{"compound": "CrMoN2", "space_group": "P-3m1", "method": "revPBE", "volume [Å³ per atom]": 9.3}
{"compound": "CuAu-ordered InGaP2", "space_group": "P-4m2", "method": "PBE+D3", "volume [Å³ per atom]": 23.3}
{"compound": "spinel zirconium(IV) nitride", "method": "GGA-PBE", "volume [Å³ per atom]": 13.7, "measured": "Zr3N4 (I-43d): volume = 10.94 Å³/atom (diffraction)"}
{"compound": "lanthanum lead germanide (LaPbGe)", "space_group": "P6̄m2", "method": "GGA-PBE", "volume [Å³ per atom]": 29.1}